Calculated properties

| formula | symmetry | case | method | remark | highest optical phonon frequency at Γ [cm-1] | measured |
|---|---|---|---|---|---|---|
| β-GaS | P63/mmc | +3% uniaxial strain along [11-20], other dimensions held | optB88-vdW | without LO-TO splitting | 346 | unstrained GaS (layered hexagonal, P63/mmc): highest zone-centre phonon = 359 cm⁻¹ (Raman spectroscopy) |
| silicon carbide | Pnnm | at 6 GPa | DFT (PBEsol) | without LO-TO splitting | 980 | SiC (3-layer polytype, F-43m) at ambient pressure: highest zone-centre phonon = 795 cm⁻¹ (Raman) |
| Lu2Se3 | C2/c | - | DFT (PBEsol) | without LO-TO splitting | 199 | - |
| ordered ZnSe0.6Te0.4 | Imm2 | - | DFT (r2SCAN) | without LO-TO splitting | 224 | - |